Simulation summary

monoclinic Ga2Se5 (C2, no. 5) by r2SCAN+rVV10 → mean atomic volume 25.2 Å³/atom
rhombohedral Ir7Pt9BeSi7 (R3m, no. 160) by DFT-r2SCAN → mean atomic volume 14.8 Å³/atom
tetragonal ordered SnTe0.8Se0.2 (I4/m, no. 87) by r2SCAN+rVV10 → mean atomic volume 30.7 Å³/atom
hexagonal Bi2Ta3S6 (P63/mcm, no. 193) by DFT-r2SCAN → mean atomic volume 22.7 Å³/atom
monoclinic CaO2 (C2/c, no. 15) by DFT-r2SCAN → mean atomic volume 12.3 Å³/atom
orthorhombic Cu3TaTe2Se2 (Cmm2, no. 35) by DFT-HSE06 → mean atomic volume 25.6 Å³/atom
RuAl6Ge2 (P-62m) by DFT-r2SCAN → mean atomic volume 16.4 Å³/atom
SnGeSeS (R3m) by HSE06+D3 → mean atomic volume 24.0 Å³/atom
VMnCo4GaSi (I41md) by DFT-r2SCAN → mean atomic volume 11.3 Å³/atom
CaGeO3 perovskite (Pnma) by DFT-HSE06 → mean atomic volume 10.3 Å³/atom; vs experiment: volume 10.32 Å³/atom (diffraction)
hexagonal InPb (P63/mmc, no. 194) by DFT-r2SCAN → mean atomic volume 29.1 Å³/atom
rhombohedral ScAlCO (R-3m, no. 166) by r2SCAN+rVV10 → mean atomic volume 11.6 Å³/atom; vs experiment: volume 11.55 Å³/atom (293 K, diffraction)
tetragonal Sr4Ti4N7 (P-42m, no. 111) by DFT-r2SCAN → mean atomic volume 15.6 Å³/atom
monoclinic ScTeS (C2/m, no. 12) by DFT-r2SCAN → mean atomic volume 27.5 Å³/atom
orthorhombic ScTi2VN2 (Amm2, no. 38) by DFT-r2SCAN → mean atomic volume 12.5 Å³/atom
triclinic (C2H6)(CH4)(AsClF2)·2HF (P1, no. 1) by r2SCAN+rVV10 → mean atomic volume 10.9 Å³/atom